DFT results

Calculations on CoRh2Ni3Al6 in Pmm2, No. 25 with AM05 yield a N(E) within ~0.4 eV of E_F of 0.516 states/eV per atom, a spin polarisation of the electronic states near the Fermi level of -0.61 % and a largest local magnetic moment (spin contribution) of 0.238 μB.
Calculations on ordered InTe0.5S0.5 in Fmmm, No. 69 with SevenNet-l3i5 (machine-learned potential) yield a formation energy per atom of -0.4 eV per atom.
Calculations on YSc3InN5 in Imm2 (at 5 GPa) with DFT (r2SCAN) yield a V/N of 12 A^3/atom.
Calculations on RuW7 in Im-3m, No. 229 (uniaxial strain ε = +1.6% along [111]) with DFT-PBEsol yield a unit-cell edge length a of 6.291 Å, a D_calc of 18.52 g cm⁻³, an average nearest-neighbor distance ⟨d_NN⟩ of 2.712 Å, a shortest bond length from W to its first coordination sphere of 2.712 Å, a maximum distance from W to its first-shell neighbors of 2.761 Å and an average lateral strain of -0.460 %.
With SevenNet-0 (machine-learned potential), we obtain for Hf2WNb2N5 in Immm, No. 71 a lowest optical phonon frequency at Γ (imaginary shown as negative) of -201.2 cm^-1.
Calculations on Nb5B6 in Cmmm with DFT (r2SCAN) yield a D_calc of 7.396 g cm⁻³, an average nearest-neighbor distance ⟨d_NN⟩ of 2.099 Å, a unit-cell edge length a of 3.155 Å, a b lattice parameter of 22.80 Å, a cell parameter along the c axis of 3.305 Å and a mean first-shell distance ⟨R⟩ for the Nb site of 2.440 Å.
Calculations on strontium hafnium oxide (SrHfO3) in P4/mmm, No. 123 (in the SrRuO3 lattice) with DFT-PBE yield an average nearest-neighbor distance ⟨d_NN⟩ of 2.141 Å and a mean distance d_avg of the 6 nearest atoms from the Hf site of 1.984 Å.
With DFT (r2SCAN), we obtain for BaCaV2O7 in Immm, No. 71 a magnetization M of 0.0 μ_B/atom.
Calculations on Ru3Ga2Sb2 in C2/m, No. 12 with DFT-PBE yield a mean first-shell distance ⟨R⟩ for the Ru site of 2.680 Å.
Calculations on copper monoxide (CuO) in P42/mmc, No. 131 with DFT (LDA) yield a N(E) within ~0.2 eV of E_F of 0.529 states/eV per atom and an average band velocity magnitude at E_F of 3.141 10⁵ m/s.
Calculations on Li4CrMn3O8 in P-1, No. 2 with DFT (r2SCAN) yield a magnetization M of 0.1 μ_B/atom.
With DFT-PBE, we obtain for ordered In0.5Al0.5Bi in P-4m2, No. 115 (+2.4% equibiaxial strain in (001), other strain components zero) an elastic strain energy of 9.582 meV atom⁻¹ and an avg. in-plane stress (+ = tension) of 1.661 GPa.
With DFT-PBEsol, we obtain for ordered Cd0.5Zn0.5SnO3 in R3, No. 146 (R3 atomic arrangement with 46% mixed pairs) a unit-cell edge length a of 5.406 Å, a cell parameter along the c axis of 14.39 Å, a D_calc of 6.993 g cm⁻³ and an average nearest-neighbor distance ⟨d_NN⟩ of 2.061 Å.
With RPBE, we obtain for CsAlSiO4 in Pnc2, No. 30 (remark: doubtful: it includes the strain energy of another functional's geometry) a formation energy per atom of -2.6 eV per atom.
Calculations on α-GeTe in R3m (at 3 GPa) with MACE-MPA-0 (machine-learned potential) (remark: doubtful; without LO-TO splitting) yield an ω_max(Γ) of 41 cm^-1. Measurements on GeTe (rhombohedral ferroelectric, R3m) at ambient pressure find a highest zone-centre phonon of 127 cm⁻¹ (Raman scattering).
Calculations on ordered PbHf0.5Zr0.5O3 in P4/mmm, No. 123 with DFT-PBE yield a calculated band gap E_g of 2.4 eV.
With optB88-vdW, we obtain for W2Nb2SeTe7 in Pm a V/N of 27 A^3/atom.
Calculations on HgPb in R-3m, No. 166 (in the HgIn lattice) with DFT-PBE yield a N(E) within ~0.2 eV of E_F of 0.443 states/eV per atom and an average band velocity magnitude at E_F of 13.06 10⁵ m/s.
With DFT (r2SCAN), we obtain for ordered K0.5Li0.5NbO3 in R3m, No. 160 a V/N of 16 A^3/atom.
Calculations on NiIr in Fd-3m, No. 227 with DFT (LDA) yield a magnetization M of 0.4 μ_B/atom.
With DFT-PBE, we obtain for Y4PO4Cl in P2/m, No. 10 a V/N of 17 A^3/atom.
With SevenNet-l3i5 (machine-learned potential), we obtain for ordered Sn0.2Si0.3Ge0.5 in I-4m2, No. 119 (uniaxial strain ε = -0.8% along [110]) an elastic strain energy of 0.325 meV atom⁻¹ and an applied uniaxial stress (σ > 0 for tension) of -0.511 GPa.
Calculations on Na2F in P-3m1, No. 164 with PBE+SOC yield a N(E) within ~0.2 eV of E_F of 0.152 states/eV per atom and an average band velocity magnitude at E_F of 8.513 10⁵ m/s.
With DFT-PBE, we obtain for Lu3ScS4 in Pm-3m, No. 221 a V/N of 19 A^3/atom.